DFT results

GW (G0W0 from LDA) run on InY2N3 (space group P-3m1), under an applied pressure of 15 GPa finished: calculated lowest direct band-gap energy E_dir = 2.870 eV
GGA-PBE run on chalcopyrite SnMgP2 finished: electron effective mass m* = 0.13 m_e
GGA-PBE run on Sn2Cu3Ag3 (space group Pmm2), biaxial ε∥ = -1%, (001) plane finished: density of states within about 0.2 eV of the Fermi energy = 0.277 states/eV per atom
PET-OMAD-S (machine-learned potential) run on CdPbS2O6 (space group Pm), uniaxially strained by +1% along [001] finished: V/N = 13.5 A^3/atom
AM05 run on AgPd (space group P3m1) finished: density of states within about 0.2 eV of the Fermi energy = 0.702 states/eV per atom, Fermi velocity averaged over the Fermi surface = 4.416 10⁵ m/s
GFN1-xTB (tight binding) run on AlGaIn2N4 (space group P3m1), P3m1-type order, 20% pairs of dissimilar atoms finished: V/N = 15.0 A^3/atom
PET-MAD-S 1.6 (machine-learned potential) run on rocksalt HfC (space group Fm-3m), sheared by +1.12% between the [001] and [110] axes (remark: without LO-TO splitting) finished: highest phonon wavenumber at q = 0 (without LO–TO splitting) = 417 cm^-1
DFT-LDA run on SnZnO3 (space group R3c), biaxial ε∥ = +1%, (0001) plane finished: electron effective mass m* = 0.16 m_e
GGA-PBE run on GeSe2 (space group Fdd2), biaxial ε∥ = +2.25%, (001) plane finished: V/N = 33.9 A^3/atom
HSE06@PBE run on ordered Cd0.875Hg0.125Te (space group Cm) finished: calculated electronic band gap = 1.27 eV
GGA-PBE run on ZrTaNb4N6 (space group P3m1) finished: density = 9.037 g cm⁻³, average nearest-neighbor distance ⟨dNN⟩ = 2.235 Å, lattice constant a = 2.982 Å, cell length c = 17.37 Å, average Zr-site bond length (6 nearest neighbors) = 2.317 Å
PW91 run on alpha-PbO2-type SnO2, under an applied pressure of 8 GPa finished: calculated lowest direct band-gap energy E_dir = 1.348 eV [observed: SnO2 (Pbcn): band gap 3.74 eV (film, optical transmission)]
GGA-PBEsol run on WMo (space group Ama2) finished: lattice constant a = 5.000 Å, b-axis lattice constant = 7.101 Å, cell length c = 7.103 Å, density = 14.74 g cm⁻³, average nearest-neighbor distance ⟨dNN⟩ = 2.579 Å, distance from molybdenum to the closest atom in its first coordination shell = 2.500 Å
r²SCAN run on Ni8CO (space group P4/mmm), NM calculation finished: V/N = 10.2 A^3/atom
GGA-PBE run on Li3AlAs2Mo2O14 (space group P-1) finished: V/N = 11.6 A^3/atom [observed: volume 11.31 Å³/atom (298 K, diffraction)]
HSE06@PBE run on Cd3BeS2Se2 (space group P3m1), (11-20) plane strained biaxially by +1%, remaining dimensions unchanged finished: calculated electronic band gap = 1.70 eV
GGA-PBEsol run on Cu2NiSn (space group Amm2), +2% biaxial strain in the (001) plane finished: lattice constant a = 4.338 Å, b-axis lattice constant = 5.539 Å, cell length c = 9.023 Å, density = 9.330 g cm⁻³, average nearest-neighbor distance ⟨dNN⟩ = 2.557 Å, distance from copper to the closest atom in its first coordination shell = 2.503 Å
PET-MAD-S 1.6 (machine-learned potential) run on Mg2Zn3O5 (space group R3m), -2.25% biaxial strain in the (11-20) plane, other dimensions held finished: E_strain = 12.16 meV/atom, average of the two in-plane principal stresses (tension taken as positive) = -7.584 GPa
GGA-PBEsol run on HfIn (space group Pm-3m) finished: density of states within about 0.2 eV of the Fermi energy = 1.258 states/eV per atom, Fermi velocity averaged over the Fermi surface = 3.782 10⁵ m/s
r2SCAN+rVV10 run on HfZrSn2O8 (space group Pmmm) finished: formation enthalpy = -2.86 eV per atom
GGA-PBE run on K2BaSi4 (space group Ima2) finished: V/N = 30.9 A^3/atom
GGA-PBE run on MnNiZn2Te4 (space group Pmm2), +2% biaxial strain in the (001) plane (remark: doubtful) finished: calculated electronic band gap = 0.00 eV
rev-vdW-DF2 run on PbSiN2 (space group P-6m2) finished: calculated electronic band gap = 0.00 eV
GGA-PBEsol run on ordered Zr0.75Ti0.25O2 (space group C222) finished: density = 4.610 g cm⁻³, average nearest-neighbor distance ⟨dNN⟩ = 2.008 Å, lattice constant a = 5.568 Å, b-axis lattice constant = 10.43 Å, cell length c = 5.577 Å, average Zr-site bond length (6 nearest neighbors) = 2.086 Å